Relaxed structures from a DFT study of cubic SrTiO3 (Pm-3m) with Nb on 3.7% of the Ti sites (6.2×10²⁰ cm⁻³); periodic array of neutral dopants, at the undoped r2SCAN lattice

They can include metastable forms, forms that only their symmetry keeps from distorting, and reference structures, such as a clean host or a free molecule. Many lattices were held, and may come from another functional.

A doped cell (1 Nb, 81 O, 27 Sr and 26 Ti atoms), relaxed in r2SCAN on the undoped crystal's lattice:
135
Lattice="11.72 0 0 0 11.72 0 0 0 11.72" pbc="T T T"
O 5.858 1.953 0.002
O 9.768 1.953 0.002
O 1.953 5.858 0.002
Sr 7.813 7.813 0.003
O 1.953 9.768 0.002
O 5.858 0.002 1.953
O 9.768 0.002 1.953
Nb 1.953 1.953 1.953
O 3.916 1.953 1.953
Ti 5.89 1.953 1.953
O 7.813 1.953 1.953
Ti 9.737 1.953 1.953
O 11.71 1.953 1.953
O 1.953 3.916 1.953
O 5.858 3.904 1.953
O 9.768 3.904 1.953
O 0.002 5.858 1.953
Ti 1.953 5.89 1.953
O 3.904 5.858 1.953
Ti 5.862 5.862 1.953
O 7.813 5.859 1.953
Ti 9.765 5.862 1.953
O 1.953 7.813 1.953
O 5.859 7.813 1.953
O 9.767 7.813 1.953
Ti 1.953 9.737 1.953
O 0.002 9.768 1.953
O 3.904 9.768 1.953
Ti 5.862 9.765 1.953
O 7.813 9.767 1.953
Ti 9.765 9.765 1.953
O 1.953 11.71 1.953
O 1.953 1.953 3.916
O 5.858 1.953 3.904
O 9.768 1.953 3.904
Sr 3.94 3.94 3.94
Sr 7.813 3.916 3.916
Sr 11.686 3.94 3.94
O 1.953 5.858 3.904
O 5.86 5.86 3.908
O 9.767 5.86 3.908
Sr 3.916 7.813 3.916
Sr 7.813 7.813 3.904
Sr 11.71 7.813 3.916
O 1.953 9.768 3.904
O 5.86 9.767 3.908
O 9.767 9.767 3.908
Sr 3.94 11.686 3.94
Sr 7.813 11.71 3.916
Sr 11.686 11.686 3.94
O 1.953 0.002 5.858
O 0.002 1.953 5.858
Ti 1.953 1.953 5.89
O 3.904 1.953 5.858
Ti 5.862 1.953 5.862
O 7.813 1.953 5.859
Ti 9.765 1.953 5.862
O 1.953 3.904 5.858
O 5.86 3.908 5.86
O 9.767 3.908 5.86
Ti 1.953 5.862 5.862
O 3.908 5.86 5.86
Ti 5.865 5.865 5.865
O 7.813 5.861 5.861
Ti 9.762 5.865 5.865
O 11.718 5.86 5.86
O 1.953 7.813 5.859
O 5.861 7.813 5.861
O 9.765 7.813 5.861
Ti 1.953 9.765 5.862
O 3.908 9.767 5.86
Ti 5.865 9.762 5.865
O 7.813 9.765 5.861
Ti 9.762 9.762 5.865
O 11.718 9.767 5.86
O 5.86 11.718 5.86
O 9.767 11.718 5.86
Sr 7.813 0.003 7.813
O 1.953 1.953 7.813
O 5.859 1.953 7.813
O 9.767 1.953 7.813
Sr 3.916 3.916 7.813
Sr 7.813 3.904 7.813
Sr 11.71 3.916 7.813
O 1.953 5.859 7.813
O 5.861 5.861 7.813
O 9.765 5.861 7.813
Sr 0.003 7.813 7.813
Sr 3.904 7.813 7.813
Sr 7.813 7.813 7.813
O 1.953 9.767 7.813
O 5.861 9.765 7.813
O 9.765 9.765 7.813
Sr 3.916 11.71 7.813
Sr 11.71 11.71 7.813
Ti 1.953 1.953 9.737
O 1.953 0.002 9.768
O 0.002 1.953 9.768
O 3.904 1.953 9.768
Ti 5.862 1.953 9.765
O 7.813 1.953 9.767
Ti 9.765 1.953 9.765
O 1.953 3.904 9.768
O 5.86 3.908 9.767
O 9.767 3.908 9.767
Ti 1.953 5.862 9.765
O 3.908 5.86 9.767
Ti 5.865 5.865 9.762
O 7.813 5.861 9.765
Ti 9.762 5.865 9.762
O 11.718 5.86 9.767
O 1.953 7.813 9.767
O 5.861 7.813 9.765
O 9.765 7.813 9.765
Ti 1.953 9.765 9.765
O 3.908 9.767 9.767
Ti 5.865 9.762 9.762
O 7.813 9.765 9.765
Ti 9.762 9.762 9.762
O 11.718 9.767 9.767
O 5.86 11.718 9.767
O 9.767 11.718 9.767
O 1.953 1.953 11.71
Sr 3.94 3.94 11.686
Sr 7.813 3.916 11.71
Sr 11.686 3.94 11.686
O 5.86 5.86 11.718
O 9.767 5.86 11.718
Sr 3.916 7.813 11.71
Sr 11.71 7.813 11.71
O 5.86 9.767 11.718
O 9.767 9.767 11.718
Sr 3.94 11.686 11.686
Sr 7.813 11.71 11.71
Sr 11.686 11.686 11.686
